Calculated properties

When LiCdInSe₃ in No. 8 (biaxial ε∥ = +2%, (010) plane) is calculated with HSEsol, the theoretical band gap is 1.79 eV.

We ran HSEsol on CrHfF₆ in No. 139 (spin-polarized, FM) and found that its theoretical band gap is 3.65 eV.

We ran MVS on NpB₂C in No. 166 and found that its theoretical band gap is 0.00 eV.

When SnZnHf₂O₆ in No. 146 is calculated with rev-vdW-DF2 (remark: doubtful: two programs disagree under rev-vdW-DF2), the theoretical band gap is 2.69 eV.

When pyrite-type GeN₂ (biaxial ε∥ = -1%, (001) plane) is calculated with DFT (PBEsol), the theoretical band gap is 2.51 eV.

When Ta3W13 in Amm2 (+2% uniaxial strain along [010]) is calculated with DFT (r2SCAN), the theoretical band gap is 0.00 eV.

When NpCuSbO in No. 129 ([110], [001] shear strain component = +5.4%) is calculated with hybrid DFT (HSE06), the theoretical band gap is 0.00 eV.

When CdSc2O4 in P-42m is calculated with hybrid DFT (HSE06), the theoretical band gap is 4.20 eV.

We ran hybrid DFT (HSE06) on MgCdCo₂Ni₂In₂ in No. 115 and found that its theoretical band gap is 0.00 eV.

When ordered Sc₀.₇₅Al₀.₂₅N in No. 10 (biaxial ε∥ = -0.75%, (100) plane) is calculated with DFT (r2SCAN), the theoretical band gap is 0.61 eV.

When Sr₃WO₆ in No. 225 is calculated with mBJ, the theoretical band gap is 3.96 eV.

We ran rMS-RPBEl on Hg2SnS2Te in I4/mmm and found that its theoretical band gap is 0.00 eV.

When Sr3In3Ge2TaO14 in P321 is calculated with SCAN, the theoretical band gap is 3.36 eV.

When CaBeSbH in No. 156 is calculated with DFT (PBEsol), the theoretical band gap is 1.26 eV.

We ran r2SCAN-L on ZrTaPd₈ in No. 65 and found that its theoretical band gap is 0.00 eV.

When TaCo₄Si₅ in No. 123 (using the TaCo₄Al₅ cell parameters) is calculated with hybrid DFT (HSE06), the theoretical band gap is 0.00 eV.

When PbB₂Se₄ in No. 97 is calculated with RS-DDH, the theoretical band gap is 2.45 eV.

When Ag2SnPbTe4 in Fmm2 is calculated with vdW-DF3-opt2, the theoretical band gap is 0.15 eV.

When CsGeBiI₆ in No. 149 is calculated with hybrid DFT (HSE06), the theoretical band gap is 3.11 eV.

We ran hybrid DFT (HSE06) on MgPb2ZnS4 in I-4 (remark: doubtful: the cell's symmetry or starting geometry may have kept it from a lower structure) and found that its theoretical band gap is 1.68 eV.

We ran GW (G0W0 from r2SCAN) on C₁₄H₁₂O₈S₄ in No. 2 and found that its theoretical band gap is 2.91 eV.

Measurements on AgBi3S5 (C2/m) find a band gap of 0.6 eV (polycrystal, 295 K, diffuse reflectance absorption edge). When pavonite (AgBi₃S₅) is calculated with hybrid DFT (HSE06), the theoretical band gap is 1.12 eV.

We ran hybrid DFT (HSE06) on Ca2HfTiO6 in P4/mcc and found that its theoretical band gap is 4.51 eV.

When Nb₂SnS₆ in No. 12 is calculated with HSE12s+SOC, the theoretical band gap is 0.00 eV.

When BaLiZnAl in R3m is calculated with hybrid DFT (HSE06), the theoretical band gap is 0.00 eV.

When V2TaNbO8 in Cmm2 (no spin) is calculated with r2SCAN+rVV10, the theoretical band gap is 0.00 eV.

When AsOF in No. 4 (biaxial ε∥ = -1%, (010) plane) is calculated with AK13, the theoretical band gap is 4.73 eV.

We ran HISS on HfMnAu₆ in No. 12 (+2.4% [010] uniaxial strain) and found that its theoretical band gap is 0.00 eV.

We ran MVS on SnCl₂F in No. 139 (external pressure of 2 GPa) and found that its theoretical band gap is 1.59 eV.

We ran DFT (PBEsol) on Co₂Al₂Si in No. 164 and found that its theoretical band gap is 0.00 eV.

When Ti2Co7 in Fmmm is calculated with r2SCAN+rVV10 (remark: doubtful), the theoretical band gap is 0.00 eV.

When Rb₃TaTe₄ in No. 217 (biaxial ε∥ = +3.6%, (001) plane) is calculated with DFT (LDA), the theoretical band gap is 1.29 eV.